Calculated properties

WC gives a freestanding sheet of HSi3 [#164] (2-layer stack) a theoretical smallest direct gap of 1.315 eV.
DFT (PBEsol) predicts that a (100)-oriented surface of t-lanthanum orthovanadate (3.8 Å thin film) has a theoretical smallest direct gap of 3.520 eV.
HSE06+D3(BJ)-ATM predicts that the (110) surface of chalcopyrite NaPN2 [I-42d] (7.0 Å film) has a theoretical smallest direct gap of 4.369 eV.
PBE0@PBE predicts that the (11-20) surface of 2H-SiC [P63mc] (9.3 Å film, hydrogen-capped) has a theoretical smallest direct gap of 4.496 eV. Experiment gives bulk SiC (cubic, F-43m) a smallest direct gap of 6.0 eV (300 K).
HSE06@PBE predicts that a (11-20)-oriented surface of 3R-silver indium oxide (9.9 Å thin film) has a theoretical smallest direct gap of 1.585 eV. As measured, bulk AgInO2 (3-layer polytype, R-3m) has a smallest direct gap of 3.0 eV (powder, diffuse reflectance).
DFT (PBEsol) gives a (110)-oriented surface of anatase hafnium(IV) oxide (7.0 Å thin film) a theoretical smallest direct gap of 3.419 eV. In experiments on bulk HfO2 (monoclinic, P21/c), the smallest direct gap is 5.61 eV (powder, 300 K, diffuse reflectance).
hybrid DFT (HSE06) predicts that a (100)-oriented surface of gallium aluminum arsenide GaAl2As3 [#119] (6.0 Å thin film) has a theoretical smallest direct gap of 1.248 eV.
GLLB-SC predicts that a sheet of CuI [P4/nmm] (1 layer) has a theoretical smallest direct gap of 4.242 eV. Experimentally, bulk CuI (zincblende, F-43m) has a band gap of 3.1 eV.
PBE+D4 gives a (110)-oriented surface of ordered RbBr0.5I0.5 [#123] (7.1 Å thin film) a theoretical smallest direct gap of 4.125 eV.
HSE06@PBE predicts that a freestanding sheet of AgBP2S6 [#5] (1L nanosheet) has a theoretical smallest direct gap of 2.311 eV.
HSE06+D3(BJ) gives a (11-20)-oriented surface of ordered YSc0.5Ga0.5N2 [#160] (8.2 Å thin film) a theoretical smallest direct gap of 1.675 eV.
HSE06@PBE predicts that Ga2In4Se5Te [#8] has a theoretical smallest direct gap of 0.891 eV.